Calculated properties

* InGaS3 (C2/m, no. 12), (110) slab, film thickness 11.0 Å: GGA-PBEsol calculated VBM–CBM gap 0.31 eV; vs experiment: bulk InGaS3 (P61): band gap 2.73 eV (imaging spectroscopic ellipsometry)
* CaCdF4 (R-3m), (11-20) surface, 5.7 Å film: HSE06@PBE calculated VBM–CBM gap 5.95 eV
* MgCd2ZnS4 (P3m1), (11-20) surface, 8.0 Å film: GGA-PBEsol calculated VBM–CBM gap 2.23 eV
* GaInAsBi (R3m, no. 160), (11-20) slab, film thickness 8.9 Å: GGA-PBEsol calculated VBM–CBM gap 0.55 eV
* InSb, (110) film, about 12 Å thick, with P for the outermost Sb: GGA-PBE calculated VBM–CBM gap 0.27 eV
* Li2SiO3 (lithium metasilicate) (Cmc21, no. 36), (110) slab, film thickness 9.2 Å: HSE06@PBE calculated VBM–CBM gap 6.16 eV
* NaLuS2 (sodium lutetium sulfide) (R-3m, no. 166), (11-20) slab, film thickness 5.7 Å: DFT-LDA calculated VBM–CBM gap 1.64 eV
* GeBi2Te4 (R-3m, no. 166), 2D sheet, number of layers: 1: vdW-DF-cx calculated VBM–CBM gap 0.98 eV; vs experiment: bulk GeBi2Te4 (R-3m): band gap 0.2 eV (0 K)
* ScNbGa2, slab model of the (110) surface, thickness: approx. 8 Å: optB88-vdW calculated VBM–CBM gap 0.00 eV
* gamma-tellurium dioxide (P212121, no. 19): r²SCAN+D3(BJ) calculated VBM–CBM gap 3.25 eV; vs experiment: TeO2 (P41212): optical gap 3.69 eV (from a Tauc plot for an indirect gap, at room temperature, by diffuse reflectance, on a powder)
* In2SeS (Cm, no. 8): vdW-DF-cx calculated VBM–CBM gap 0.52 eV
* MnTe2 (manganese ditelluride), slab model of the (001) surface, ~8 Å thick, outermost Mn replaced by Ti: GGA-PBE calculated VBM–CBM gap 0.00 eV